First-principles data

DFT (PBEsol) predicts that cubic GaLa₃Br₃ (space group Pm3̄m, No. 221) has a formation energy of -1.51 eV per atom.
DFT (PBE) gives orthorhombic Hg₃Se₂Te (space group Imm2, No. 44) a formation energy of -0.18 eV per atom.
PET-OMat-S (machine-learned potential) predicts that rocksalt ScS (space group Fm3̄m, No. 225) has a formation energy of -1.87 eV per atom. Experimentally, it has a formation enthalpy of -2.14 eV/atom (powder, 298 K, mass-loss Knudsen effusion).
DFT (PBEsol) gives Hf3Ge3N8 (space group Imm2) a formation energy of -0.75 eV per atom.
PBE+D3(BJ) gives monoclinic AgPS₃ (space group C2/m, No. 12) (remark: doubtful: it includes the strain energy of another functional's geometry) a formation energy of -0.20 eV per atom.
DFT (r2SCAN) gives Pb2MoWO8 (space group I-4) a formation energy of -2.03 eV per atom.
DFT (PBEsol) predicts that orthorhombic PdTh (space group Pnma, No. 62) has a formation energy of -0.73 eV per atom.
MACE-MPA-0 (machine-learned potential) predicts that monoclinic In₂SeS (space group C2/m, No. 12) (remark: doubtful: it includes the strain energy of another functional's geometry) has a formation energy of -0.46 eV per atom.
PBE+D3(BJ) predicts that monoclinic MoWO₄ (space group Cm, No. 8) has a formation energy of -1.90 eV per atom.
MACE-MPA-0 (machine-learned potential) gives Si5GeN8 (space group R-3m) a formation energy of -0.82 eV per atom.
DFT (PBEsol) predicts that orthorhombic VTi₄N₅ (space group Immm, No. 71) has a formation energy of -1.81 eV per atom.
DFT (PBE) predicts that orthorhombic CdZn₃Se₂STe (space group Pmm2, No. 25) has a formation energy of -0.63 eV per atom.
DFT (PBE) predicts that monoclinic Ni₂GeSi (space group P2₁/m, No. 11) (remark: doubtful: it includes the strain energy of another functional's geometry) has a formation energy of -0.34 eV per atom.
DFT (r2SCAN) gives Hf6ZrN7 (space group C2/m) a formation energy of -1.90 eV per atom.
DFT (PBE) predicts that orthorhombic GeSiO₄ (space group Cmmm, No. 65) has a formation energy of -2.07 eV per atom.
DFT (r2SCAN) gives Ta2O5 (space group Cmmm) a formation energy of -3.10 eV per atom. Experimentally, Ta2O5 (phase not stated) has a formation enthalpy of -2091.6 kJ/mol (298 K).
DFT (PBE) predicts that monoclinic Mg₂SrBa (space group Cm, No. 8) has a formation energy of -0.02 eV per atom.
DFT (PBE) predicts that NaCuZn2H6 (space group Fm-3m) has a formation energy of 0.33 eV per atom.
DFT (PBE) gives W3GeSi5 (space group Imm2) a formation energy of -0.25 eV per atom.
DFT-LDA predicts that monoclinic TiHf (space group C2/m, No. 12) (remark: doubtful: it includes the strain energy of another functional's geometry) has a formation energy of 0.07 eV per atom.
DFT (PBE) gives orthorhombic Au₂Cs₂Br₃Cl₃ (space group Fmm2, No. 42) a formation energy of -1.04 eV per atom.
DFT (PBEsol) predicts that trigonal MoNb₃Ta₂ (space group P3̄m1, No. 164) has a formation energy of -0.04 eV per atom.
PBE+D3(BJ) predicts that a nanosheet of hexagonal ReSTe (space group P6₃mc, No. 186) (1 monolayer) has a formation energy of 0.03 eV per atom.
DFT (PBEsol) predicts that hexagonal Nb₅C₂N₃ (space group P6̄m2, No. 187) has a formation energy of -0.90 eV per atom.
BLYP predicts that Cu3Ru (space group Pm-3m) (remark: doubtful: it includes the strain energy of another functional's geometry) has a formation energy of 0.33 eV per atom.
RPBE gives MnP-type NiSi (space group Pnma) (remark: doubtful: it includes the strain energy of another functional's geometry) a formation energy of -0.41 eV per atom. Experimentally, it has a formation enthalpy of -89.6 kJ/mol (298 K).
PBE+D3(BJ) predicts that monoclinic Hf₄Se₅Te₃ (space group Cm, No. 8) has a formation energy of -1.13 eV per atom.
DFT (PBEsol) gives hexagonal FeNi (space group P6̄m2, No. 187) a formation energy of 0.02 eV per atom.
DFT (PBE) predicts that orthorhombic NiIrGe₂ (space group Pmn2₁, No. 31) has a formation energy of -0.34 eV per atom.
MACE-MPA-0 (machine-learned potential) gives CdSnSi2O6 (space group C2/c) a formation energy of -2.27 eV per atom.
PET-MAD-S 1.6 (machine-learned potential) gives tetragonal TaZr₂C₂N (space group I4/mmm, No. 139) a formation energy of -1.15 eV per atom.
DFT (PBE) predicts that a nanosheet of Sc₂Sb₂SeS₃Te₂ has a formation energy of -0.88 eV per atom.